First-principles data

S3 Sb2 in C2/m, monoclinic
functional: r2SCAN+rVV10
elastic stiffness C44: 14.5 GPa
elastic stiffness C55: 5.1 GPa
elastic stiffness C66: 16.4 GPa
elastic stiffness C15: -1.5 GPa
elastic stiffness C25: 5.9 GPa
elastic stiffness C35: 4.4 GPa

Mg1 Nd1 Sn1 in I4/mmm, tetragonal
functional: r²SCAN
shear modulus G: 40.0 GPa
modulus of elasticity: 97.5 GPa
Poisson's ratio: 0.22
density ρ: 5.81 g/cm^3
bulk modulus under hydrostatic loading: 57.5 GPa
universal anisotropy index A^U: 0.67

Gd1 Ge3 H2 K3 O10 in Pnma, orthorhombic
functional: r²SCAN
minimum O–H interatomic distance: 1.00 Å
minimum Ge–O interatomic distance: 1.71 Å
minimum Gd–O interatomic distance: 2.24 Å
minimum K–O interatomic distance: 2.69 Å

B6 Ba1 Pd12 in R3̄m, rhombohedral
functional: r²SCAN
ħω_p: 3.16 eV
rms band velocity at the Fermi level: 3.86 ×10⁵ m/s
ρ_0 × λ: 19.9 ×10⁻¹⁶ Ω m²
lowest free-carrier plasma energy: 2.87 eV
maximum Drude plasma frequency: 3.29 eV
resistivity–mean free path product along the best axis: 19.0 ×10⁻¹⁶ Ω m²

LaNiO3 in R-3c
functional: r2SCAN+U
lanthanum electric field gradient (V_zz): 5.42 ×10²¹ V/m²
lanthanum electric field gradient (EFG) asymmetry parameter: 0.01
magnitude of the La quadrupole coupling constant: 27.0 MHz
position of the highest-frequency peak in the lanthanum NQR spectrum: 5.78 MHz
nickel electric field gradient (V_zz): -0.34 ×10²¹ V/m²
nickel electric field gradient (EFG) asymmetry parameter: 0.00

Y2Pt3InSi4 in P-4m2
functional: r²SCAN
atomic volume: 18 Å³/atom

Bi1 Br1 Cd1 Se2 in C2/m, monoclinic
functional: r2SCAN+rVV10
electron effective mass m_n* (density of states): 0.47 m_0
effective density of states for electrons at T = 300 K: 8e+18 per cm³
energy difference between the first and second conduction bands: 0.58 eV
effective hole mass: 0.79 m_0
hole density-of-states effective mass: 1.4 m_0
valence band effective density of states N_v at 300 K: 4.3e+19 per cm³

Al2 Au2 Tb1 in P4/nmm, tetragonal
functional: r²SCAN
interband contribution to ε_2 at 0.5 eV: 53
interband contribution to ε_2 at 0.75 eV: 30
interband contribution to ε_2 at 1 eV: 25
interband contribution to ε_2 at 1.25 eV: 25
interband contribution to ε_2 at 1.5 eV: 19
interband contribution to ε_2 at 2 eV: 11

CsSnICl2 in P21/m
functional: r2SCAN+rVV10 shifted to the HSE06 gap
computed optical absorption onset relative to E_g: 0.14 eV
threshold energy for direct absorption of 10 per micrometer: 3.16 eV
α_dir(589 nm): 0.00 per μm
theoretical maximum power conversion efficiency of a 0.5 μm thick solar cell from direct absorption: 3.6 %

Al1 As1 S4 in I222, orthorhombic
functional: r2SCAN+rVV10
shear modulus G: 7.3 GPa
modulus of elasticity: 19.0 GPa
Poisson's ratio: 0.30
density ρ: 2.49 g/cm^3
bulk modulus under hydrostatic loading: 11.3 GPa
universal anisotropy index A^U: 25

Ni1 Sr1 Zn2 in R3̄m, rhombohedral
functional: r²SCAN
bulk modulus B: 59 GPa

trigonal Mg₃Bi₂
functional: r2SCAN+rVV10
shear modulus G: 18.4 GPa
modulus of elasticity: 48.2 GPa
Poisson's ratio: 0.31
density ρ: 5.91 g/cm^3
bulk modulus under hydrostatic loading: 42.3 GPa
universal anisotropy index A^U: 0.79
experiment: shear modulus = 13.4 GPa (resonant ultrasound spectroscopy), Young's modulus = 36 GPa (by resonant ultrasound spectroscopy), density = 5.945 g/cm³ (298 K), bulk modulus = 37 GPa (trigonal CaAl2Si2-type, 300 K, equation of state fit to powder XRD)